Simulation summary

DFT (r2SCAN) run on monoclinic ZrO2, uniaxial ε_[010] = -3.6%, ε⊥ = 0 finished: calculated VBM–CBM gap = 4.5 eV; vs experiment: unstrained ZrO2 (P21/c): band gap = 5.5 eV
HSE06+D3 run on C2F4 [P21/c, No. 14], under 4 GPa (remark: without LO-TO splitting) finished: maximum zone-center phonon frequency (no LO-TO splitting) = 1978 cm-1
DFT (r2SCAN) run on Li2AgSn [F-43m, No. 216] finished: volume per atom = 17 Å^3/atom; vs experiment: volume = 17.58 Å³/atom (diffraction)
PBEsol+DMFT run on TiAs [P63/mmc] finished: largest long-lived d-shell local moment in the paramagnetic state = 0.110 μ_B, highest instantaneous on-site magnetic moment of the d electrons = 1.617 μ_B, quasiparticle mass renormalisation = 1.202
LDA+SOC run on PtCd2 [Fm-3m, No. 225] finished: density of states within about 0.2 eV of the Fermi energy = 0.320 states/eV per atom, average vF = 9.878 10⁵ m/s
N12 run on ordered Cd0.4Zn0.6S0.4Te0.6 [R3m, No. 160], (0001) in-plane biaxial strain of +2.4% finished: E_strain = 7.724 meV per atom, average in-plane stress (tensile positive) = 2.091 GPa
DFT (r2SCAN) run on Ti3Nb3Pt2 [Pmm2, No. 25] finished: heat of formation = -0.6 eV atom⁻¹
mBEEF run on Y3MoO6 [R-3] finished: largest atomic spin magnetic moment = 2.499 μ_B
DFT (r2SCAN) run on VFePtPd [I-4m2, No. 119] (remark: doubtful) finished: density of states within about 0.2 eV of the Fermi energy = 0.678 states/eV per atom, average vF = 2.858 10⁵ m/s, spin polarization near the Fermi level = -61.97 %, largest atomic spin magnetic moment = 3.120 μ_B
PET-MAD-S 1.6 (machine-learned potential) run on Si4GeC3 [P-43m, No. 215], (001) in-plane biaxial strain of +0.8% finished: volume per atom = 13 Å^3/atom
hybrid DFT (HSE06) run on Ba4H4At3I [I4mm, No. 107] finished: calculated Eg^dir = 3.588 eV
MS2 run on VCoSi [F-43m], +1.6% biaxial strain in the (001) plane finished: calculated VBM–CBM gap = 0.9 eV
MACE-MPA-0 (machine-learned potential) run on Zr3CoPtNiAl3 [P-6, No. 174] finished: single-crystal elastic constant C44 = 82.20 GPa, Hill-averaged Poisson ratio = 0.338, polycrystalline longitudinal sound velocity = 5.249 km s⁻¹, transverse acoustic velocity vT in polycrystalline form = 2.599 km s⁻¹, Debye temperature from elastic constants = 340.6 K
PET-MAD-S 1.6+D3(BJ) (machine-learned potential) run on monoclinic As2Te3, (001)-plane biaxial strain: +2%, cell clamped out of plane (remark: without LO-TO splitting) finished: maximum zone-center phonon frequency (no LO-TO splitting) = 197 cm-1; vs experiment: unstrained As2Te3 (alpha, monoclinic, C2/m): highest zone-centre phonon = 200 cm⁻¹ (powder, 300 K, Raman spectroscopy)
BEEF-vdW run on LuSc2InN [P4/mmm, No. 123] finished: density of states within about 0.2 eV of the Fermi energy = 0.487 states/eV per atom
hybrid DFT (HSE06) run on HfSn2 [I4/mcm, No. 140] finished: volume per atom = 26 Å^3/atom